Simulation summary

| Compound | Symmetry | System | measured | Functional | Result |
|---|---|---|---|---|---|
| BiGaO3 | R-3c | - | - | SevenNet-l3i5 (machine-learned potential) | lowest optical phonon at the zone centre (negative if imaginary) -134.2 cm⁻¹ |
| wurtzite gallium arsenide | P6$_{3}$mc | +1.5% biaxial strain in the (0001) plane | unstrained GaAs (phase not stated): band gap = 1.4 eV (n+ layer, rounded value) | HSE06 | calculated band gap 0.87 eV |
| SnTiS$_{3}$Te | P3m1 | +1% biaxial strain in the (0001) plane, other dimensions held | - | LDA | energy relative to the unstrained cell 1.972 meV/atom; mean in-plane stress, positive in tension 1.538 GPa |
| rocksalt hafnium nitride | - | +1.5% biaxial strain in the (001) plane, other dimensions held | unstrained HfN (Fm-3m): band gap = 0 eV (a metal, no gap) | WC | calculated band gap 0.00 eV |